Simulation summary

Compound  Space group  Case  Method  Remark  Result  measured
ordered CdSe₀.₅Te₀.₅  P3m1, #156  -  GGA-PBEsol  -  lowest ω_opt(Γ) (< 0 if imaginary) 27.66 1/cm  -
Co₃Ni₂Si₁₀  R3̄m, #166  -4.5% biaxial strain in the (11-20) plane  LDA  doubtful  strain energy 65.22 meV atom⁻¹  -
LiBiCl₄  C2/m, #12  -  PBE+D4  -  calculated energy gap 2.8 eV  -
TaCo4Al  P-3m1  spins alternating (11-20) planes  GGA-PBE  doubtful  electronic DOS in a window of about ±0.4 eV centered on the Fermi energy 1.325 states/eV per atom; DOS spin polarization near EF -2.38 %; maximum spin magnetic moment on a single atom 0.227 Bohr magnetons  -
Tl₃NbSe₄  I4̄3m, #217  -  HSE06  -  calculated direct band gap 2.868 eV  -
alpha-Mg3Bi2  P-3m1  -  AM05  -  calculated energy gap 0.0 eV  Mg3Bi2 (amorphous): optical gap = 0.26 eV (film, 85 K, as deposited, unannealed, optical absorption)
Ge  P4₃2₁2, #96  -  GFN1-xTB (tight binding)  -  G_VRH 38.37 GPa; isotropic Young's modulus in the Voigt–Reuss–Hill (VRH) scheme 94.62 GPa; E − E(P63/mmc) 145.0 meV atom⁻¹; Poisson's ratio νH in the Hill approximation 0.233; Vickers hardness (empirical model) 5.793 GPa  Ge (Fd-3m): shear modulus = 55.3 GPa, Young's modulus = 130 GPa, microindentation hardness = 7.644 GPa; Ge (diamond, Fd-3m): Poisson's ratio = 0.26 (300 K)
RhAl3  Pm-3m  -  GGA-PBE  without LO-TO splitting  maximum zone-center phonon frequency (no LO-TO splitting) 356 1/cm  -
NaMgHI₂  P2/m, #10  -  GGA-PBEsol  without LO-TO splitting  maximum zone-center phonon frequency (no LO-TO splitting) 1236 1/cm  -
Al₄PAs₂Sb  P3m1, #156  -  GFN1-xTB (tight binding)  -  volume 22 Å^3/atom  -
TaVO₅  P2₁/m, #11  +4.5% shear strain between [100] and [010]  GGA-PBEsol  -  hole effective mass mh* harmonically averaged over directions 2.497 mₑ; strain energy 4.015 meV atom⁻¹; shear component of the stress tensor 2.305 GPa  -
NaBiTe₂  P4/mmm, #123  -  GGA-PBE  -  lattice constant a 4.549 Å; lattice constant c 6.236 Å; mass density 6.269 g/cm^3; average nearest-neighbor distance 3.118 Å  -
CuVAsO₆  Cc, #9  -  r2SCAN+rVV10  -  maximum spin magnetic moment on a single atom 0.711 Bohr magnetons  -
L12 Ni₃Fe  Pm3̄m, #221  -  GGA-PBEsol  -  electronic DOS in a window of about ±0.2 eV centered on the Fermi energy 0.757 states/eV per atom; DOS spin polarization near EF -58.88 %; G_VRH 107.2 GPa; isotropic Young's modulus in the Voigt–Reuss–Hill (VRH) scheme 277.2 GPa; c11 313.9 GPa; c12 177.9 GPa  C11 = 250.8 GPa (rectangular parallelepiped resonance), C12 = 148 GPa (298 K)
Li6MgCl8  Fm-3m  -2.25% biaxial strain in the (110) plane  LDA  -  strain energy 4.905 meV atom⁻¹; mean in-plane stress (negative in compression) -1.878 GPa  -
ordered Ge₀.₅Si₀.₅C  P3m1, #156  P3m1 order with 38% unlike pairs  GGA-PBEsol  -  formation enthalpy 0.1 eV per atom  -
H₄MnO₂Br₂  C2/m, #12  +2% uniaxial strain along [010]  r²SCAN  not the ground state  magnetic moment 0.6 μB per atom  -
Ti₃NiSi₈  Pm3̄m, #221  -  LDA  -  volume 16 Å^3/atom  -
LiPb₂O₆I  Fm3̄m, #225  +3% biaxial strain in the (111) plane, other dimensions held  GGA-PBE  -  strain energy 10.99 meV atom⁻¹; mean in-plane stress (negative in compression) 4.095 GPa  -
WMoS₂Se₂  Pm, #6  -4.5% biaxial strain in the (001) plane  PBE+D3(BJ)  doubtful  CBM effective mass 0.42 mₑ  -
TiIrRu2Si4  Pm  -  rSCAN  -  electronic DOS in a window of about ±0.2 eV centered on the Fermi energy 0.386 states/eV per atom  -
Ba2HfZrO6  P4/mmm  +0.75% uniaxial strain along [001]  GGA-PBEsol  -  lowest ω_opt(Γ) (< 0 if imaginary) 84.09 1/cm; ε∞ (isotropic average) 4.836  -
Fe  Fm3̄m, #225  -  PET-OMAD-S (machine-learned potential)  -  volume 10 Å^3/atom  Fe (Im-3m): volume = 11.77 Å³/atom (300 K, diffraction)
body-centered cubic La  -  -  SevenNet-l3i5 (machine-learned potential)  doubtful: the cell is unstable against strain in DFT  c11 18.82 GPa; c12 31.09 GPa; c44 12.48 GPa  C44 = 10 GPa (bcc, bcc phase, stabilised by temperature)